crystal & symmetry & expt. & functional & V/N [A^3/atom] \\
\hline
orthorhombic potassium ferrate(V) (K$_3$FeO$_4$) & No. 62 & volume 17.15 Å³/atom (diffraction) & r2SCANh & 17 \\
rhombohedral ZrZn$_2$Sr$_2$N$_4$ & No. 166 & - & DFT-r2SCAN & 14 \\
cubic CdNi$_4$Y & No. 216 & - & DFT-r2SCAN & 14 \\
rhombohedral HoNaO$_2$ & No. 166 & - & DFT-HSE06 & 14 \\
monoclinic NH$_4$PBr$_4$ & No. 4 & - & r2SCAN+D4 & 22 \\
Ce$_{2}$CoNi$_{3}$ & R$\bar{3}$m, no. 166 & - & DFT-PBE & 15 \\
tetragonal GaGdCs$_2$O$_4$ & No. 82 & - & DFT-r2SCAN & 21 \\
tetragonal NiHgRb$_2$F$_6$ & No. 123 & - & r2SCAN+U & 16 \\
Eu2PCl & R-3m & - & DFT-PBE & 27 \\
monoclinic lithium stannate (Li$_2$SnO$_3$) & No. 12 & - & DFT-PBE & 10 \\
SeO2 & Cmce & SeO2 (P42/mbc): volume 14.65 Å³/atom (173 K, diffraction) & DFT-r2SCAN & 17 \\
trigonal Tc$_3$Pr$_2$O$_9$ & No. 165 & - & DFT-r2SCAN & 13 \\
columbite-type manganese tantalate & - & volume 11.71 Å³/atom (diffraction) & r2SCAN+U & 12 \\
NaCo2As3O10 & P-1 & volume 12.44 Å³/atom (298 K, diffraction) & r2SCAN+U & 12 \\
cubic Al$_{16}$Ir$_7$Hf$_6$ & No. 225 & - & DFT-r2SCAN & 16 \\
hexagonal CuCo$_3$Mg$_2$ & No. 194 & - & DFT-PBE & 14 \\
La2O3 & Pnma & La2O3 (Ia-3): volume 18.62 Å³/atom (diffraction) & DFT-r2SCAN & 16 \\
rhombohedral Ca$_2$NI & No. 166 & - & DFT-r2SCAN & 23 \\
SrMnH8 & P42/nmc & - & DFT-PBE & 9 \\
Li2BaSn2N4 & C2/m & - & DFT-r2SCAN & 14 \\
tetragonal IrMgLaSi$_2$ & No. 139 & - & DFT-PBE & 20 \\
monoclinic NbRh$_2$LiO$_6$ & No. 12 & - & DFT-r2SCAN & 12 \\
rhombohedral Zn$_{11}$Ru$_6$Gd$_2$ & No. 166 & - & DFT-r2SCAN & 16 \\
monoclinic GdNaRb$_2$Cl$_6$ & No. 14 & - & r2SCAN+rVV10 & 29 \\